DFT results

Q: What does DFT-r2SCAN give for tetragonal Hf$_{3}$ZrTa$_{4}$N$_{4}$ (I4mm, No. 107)?
A: The atomic volume is 14.2 Å3/atom.

Q: What does DFT-PBEsol give for orthorhombic Sc$_{2}$Ru$_{2}$Al (Immm, No. 71) (lattice parameters set to Sc$_{2}$Co$_{2}$Al values)?
A: The density of electronic states g(E) within roughly 0.2 eV on either side of the Fermi level is 0.777 states/eV per atom.

Q: What does DFT-HSE06 give for rhombohedral CdSnCl$_{6}$ (R$\bar{3}$, No. 148)?
A: The atomic volume is 25.7 Å3/atom.

Q: What does DFT-PBEsol give for trigonal Sn$_{6}$STe$_{5}$ (P$\bar{3}$m1, No. 164) (biaxially strained by -1.5% in the (10$\bar{1}$0) plane)?
A: The atomic volume is 29.2 Å3/atom.

Task: estimate the PET-OMAD-S (machine-learned potential) result for trigonal InAlN$_{2}$ (P3m1, No. 156) (under an applied pressure of 2.5 GPa).
Answer: atomic volume 12.7 Å3/atom

Q: What does DFT-r2SCAN give for rhombohedral CsF$_{3}$ (R$\bar{3}$m, No. 166) (remark: doubtful)?
A: The CBM effective mass is 2.24 m_0.

Task: estimate the DFT-HSE06 result for tetragonal LuMo$_{5}$ (P4/mmm, No. 123) (+0.5% [100] uniaxial strain).
Answer: density of electronic states g(E) within roughly 0.2 eV on either side of the Fermi level 0.622 states/eV per atom, energy difference ΔE with respect to the unstrained lattice 0.399 meV per atom and axial stress under uniaxial loading (tensile positive) 1.569 GPa

Q: What does DFT-PBEsol give for L12 TaRh$_{3}$ (-1.2% [001] uniaxial strain) (remark: without LO-TO splitting)?
A: The ω$_{max}$(Γ) is 234 1/cm.

Q: What does SevenNet-0 (machine-learned potential) give for orthorhombic YScGa$_{2}$ (Amm2, No. 38) (remark: without LO-TO splitting)?
A: The ω$_{max}$(Γ) is 186 1/cm.

Q: What does DFT-PBEsol give for Al1 Pd2 V1 (P4/mmm)?
A: The atomic volume is 13.8 Å3/atom.

Q: What does SevenNet-0 (machine-learned potential) give for tetragonal K$_{2}$SbO$_{3}$F (I4mm, No. 107)?
A: The atomic volume is 15.8 Å3/atom.

Task: estimate the PET-MAD-S 1.6 (machine-learned potential) result for Nb3N (P-6m2).
Answer: atomic volume 14.8 Å3/atom

Task: estimate the DFT-PBEsol result for tetragonal NaLiSc$_{2}$Te$_{4}$ (I$\bar{4}$, No. 82) (lattice parameters set to NaLiGa$_{2}$Te$_{4}$ values) (remark: without LO-TO splitting).
Answer: ω$_{max}$(Γ) 344 1/cm

Task: estimate the DFT-r2SCAN result for trigonal CoBi$_{2}$O$_{6}$ (P$\bar{3}$1m, No. 162).
Answer: lowest zone-center optical phonon frequency (negative if imaginary) 27.22 1/cm

Q: What does DFT-HSE06 give for triclinic In$_{5}$SnSb$_{3}$Te (P1, No. 1)?
A: The formation energy from the elements is -0.22 eV/atom.

Q: What does DFT-PBEsol give for rhombohedral MnRu$_{2}$Sn (R$\bar{3}$m, No. 166)?
A: The density of electronic states g(E) within roughly 0.4 eV on either side of the Fermi level is 0.643 states/eV per atom, the max. Γ phonon freq. (computed cell) is 232.7 1/cm and the largest single-site spin moment (m$_{max}$) is 3.227 μB.
Experimentally, MnRu2Sn (Fm-3m) has an ordered moment of 3.4 μB (for Mn, 15 K, neutron powder diffraction).

Task: estimate the DFT-PBEsol result for trigonal In$_{4}$NPAs$_{2}$ (P3m1, No. 156) ((10$\bar{1}$0) plane strained biaxially by +3%, remaining dimensions unchanged) (remark: without LO-TO splitting).
Answer: ω$_{max}$(Γ) 461 1/cm

Q: What does PET-OMat-S (machine-learned potential) give for trigonal Hg$_{3}$S$_{2}$Se (P31m, No. 157)?
A: The atomic volume is 28.3 Å3/atom.

Task: estimate the AM05 result for orthorhombic NbWAu$_{2}$ (Pmmm, No. 47).
Answer: formation energy from the elements 0.14 eV/atom

Task: estimate the DFT-r2SCAN result for monoclinic HgZnSeS (Cc, No. 9) (+2.4% [010] uniaxial strain).
Answer: atomic volume 24.3 Å3/atom

Task: estimate the HSE06+D3 result for ZrSe2Br2 (C2/m) (-2.4% biaxial strain in the (001) plane) (remark: without LO-TO splitting).
Answer: ω$_{max}$(Γ) 337 1/cm

Q: What does optB86b-vdW give for Zr2PtCuAl4 (Amm2)?
A: The calculated band gap is 0.00 eV.

Task: estimate the DFT-HSE06 result for NbGa (Cmcm) (-1.5% biaxial strain in the (010) plane, other dimensions held) (remark: doubtful: the average over energy may be far from the value at the Fermi level itself, and can even change the other way).
Answer: density of electronic states g(E) within roughly 0.2 eV on either side of the Fermi level 0.187 states/eV per atom

Q: What does DFT-HSE06 give for orthorhombic Y$_{2}$Ir$_{2}$In (Immm, No. 71)?
A: The Debye temperature from elastic wave velocities is 238.9 K.

Task: estimate the rVV10 result for CS2 (R-3c).
Answer: calculated band gap 2.61 eV

Task: estimate the rVV10 result for Hf3Pt2SSe9 (P3m1) (+1% uniaxial strain along [1-100], other dimensions held) (remark: doubtful: the gap is so narrow that the bands may be crossed or inverted).
Answer: calculated E$_{g}$ (direct) 0.802 eV

Task: estimate the PET-OMat-S (machine-learned potential) result for monoclinic Ag$_{10}$InSn (C2/m, No. 12) (biaxially strained by -1.5% in the (001) plane).
Answer: energy difference ΔE with respect to the unstrained lattice 0.536 meV per atom and mean biaxial stress (tension positive) -0.437 GPa

Task: estimate the DFT-r2SCAN result for rhombohedral Sc$_{2}$InAlN$_{4}$ (R$\bar{3}$m, No. 166) ([0001] axis strained by +2%, remaining dimensions unchanged).
Answer: calculated E$_{g}$ (direct) 2.412 eV

Q: What does DFT-r2SCAN give for Hg3Zn3Se4Te2 (Cm) (at 1.5 GPa)?
A: The calculated E$_{g}$ (direct) is 0.360 eV.

Q: What does DFT-r2SCAN give for tetragonal AlBP$_{2}$ (P$\bar{4}$m2, No. 115) (biaxially strained by -1% in the (001) plane)?
A: The relative change in the (001) interplanar spacing is 0.578 %.

Q: What does DFT-PBEsol give for PdS (P42/mmc)?
A: The polycrystalline shear modulus in the Voigt-Reuss-Hill approximation is 20.20 GPa, the VRH Young's modulus is 57.27 GPa, the elastic stiffness c11 is 156.4 GPa, the elastic stiffness c12 is 56.73 GPa, the elastic stiffness c13 is 113.7 GPa and the elastic stiffness c33 is 249.4 GPa.

Q: What does AM05 give for rhombohedral CdZnIn$_{4}$O$_{8}$ (R3m, No. 160)?
A: The formation energy from the elements is -1.47 eV/atom.